{"compound": "CdCoAl4O8", "space_group": "F-43m", "method": "revTPSS", "magnetic moment per atom [μB/atom]": 0.21}
{"compound": "GaInO4Zn", "space_group": "R3m, rhombohedral", "system": "(11-20) biaxial strain, ε = +1.5%", "observed": "unstrained GaInO4Zn (R-3m): band gap 3.5 eV (single crystal)", "method": "DSH", "theoretical band-gap energy [eV]": 3.92}
{"compound": "MoNb2Ni", "space_group": "P4/mmm, tetragonal", "method": "PBEsol", "average volume per atom [A^3/atom]": 15.2}
{"compound": "wurtz-kesterite Cu2S4SiZn", "observed": "Cu2S4SiZn (α, orthorhombic): band gap 3.25 eV", "method": "CAM-B3LYP", "theoretical band-gap energy [eV]": 6.05}
{"compound": "Sc5Cu4Al", "space_group": "P4/mmm", "system": "+3% uniaxial strain along [100]", "method": "SG4", "theoretical band-gap energy [eV]": 0.00}
{"compound": "Fe3Co2Pt6Ni", "space_group": "Amm2", "system": "at 1.5 GPa", "method": "PBEsol", "magnetic moment per atom [μB/atom]": 1.27}
{"compound": "AuCd6", "space_group": "R-3, rhombohedral", "method": "SevenNet-l3i5 (machine-learned potential)", "average volume per atom [A^3/atom]": 21.7}
{"compound": "Cd2Cl8K2Pd", "space_group": "C2/m, monoclinic", "method": "PET-OMat-S (machine-learned potential)", "average volume per atom [A^3/atom]": 27.7}
{"compound": "GaIn5P3Sb3", "space_group": "P3m1, trigonal", "method": "SG4", "average volume per atom [A^3/atom]": 28.7}
{"compound": "C4H3N3", "space_group": "Pc, monoclinic", "system": "at p = 6 GPa", "observed": "C4H3N3 (Pc) at ambient pressure: volume 10.74 Å³/atom (158 K, diffraction)", "method": "PET-OMat-S+D3(BJ) (machine-learned potential)", "average volume per atom [A^3/atom]": 8.4}
{"compound": "AgCN", "space_group": "R3m, rhombohedral", "method": "LDA", "remark": "doubtful: it relaxed to a cell whose proportions differ from the given one's by over 8%", "hole effective mass (harmonic mean over directions) [m₀]": 1.163}
{"compound": "Be2ZnSe3", "space_group": "Cc", "method": "HSE06", "theoretical lowest direct bandgap [eV]": 3.843}
{"compound": "Ag7Al", "space_group": "I4/mmm, tetragonal", "method": "OFR2", "remark": "doubtful: it includes the strain energy of another functional's geometry", "E_form [eV/atom]": -0.02}
{"compound": "N2Zn3", "space_group": "P-3m1, trigonal", "method": "PBEsol", "average volume per atom [A^3/atom]": 10.8}
{"compound": "C3H9ISn", "space_group": "P2_1/m, monoclinic", "method": "r²SCAN+D3(BJ)", "remark": "doubtful", "hole effective mass (harmonic mean over directions) [m₀]": 3.206}
{"compound": "Br4Si", "space_group": "C2/c, monoclinic", "method": "HSE06+BSE", "lowest direct exciton binding energy [eV]": 1.978, "first bright exciton energy EX [eV]": 4.345, "optical absorption threshold at 10 per micron [eV]": 4.239, "R(589 nm) [%]": 8.761, "optical constant n at 589 nm": 1.841}
{"compound": "NiSe2", "space_group": "C2/m", "observed": "NiSe2 (Pa-3): volume 17.65 Å³/atom (diffraction)", "method": "PBEsol", "average volume per atom [A^3/atom]": 17.2}
{"compound": "Zn3SnHg2S6", "space_group": "P1", "method": "PBEsol", "theoretical band-gap energy [eV]": 0.63}
{"compound": "Au5Ge", "space_group": "R32, rhombohedral", "method": "HSE06", "electronic density of states near the Fermi level (within about 0.2 eV) [states/eV per atom]": 0.240}
{"compound": "epsilon-Co", "space_group": "P4_132, cubic", "system": "(001) biaxial strain, ε = -2.4%", "observed": "unstrained Co (P63/mmc): saturation moment per atom 1.72 μB (extrapolated to 0 K)", "method": "PBEsol", "magnetic moment per atom [μB/atom]": 1.60}
{"compound": "ordered Sr0.5Ca0.5MgCu2", "space_group": "P4/mmm, tetragonal", "method": "r2SCAN", "electronic density of states near the Fermi level (within about 0.4 eV) [states/eV per atom]": 0.412}
{"compound": "BaIn2", "space_group": "P6/mmm, hexagonal", "method": "PET-OMAD-S (machine-learned potential)", "lowest zone-centre optic mode frequency (negative when imaginary) [cm-1]": 20.98}
{"compound": "Ba2GeO4", "space_group": "Ama2, orthorhombic", "method": "r2SCAN", "effective mass of electrons [m₀]": 0.41}
{"compound": "Al7N5P2", "space_group": "I-4m2, tetragonal", "method": "PET-MAD-S 1.6 (machine-learned potential)", "E_form [eV/atom]": -1.16}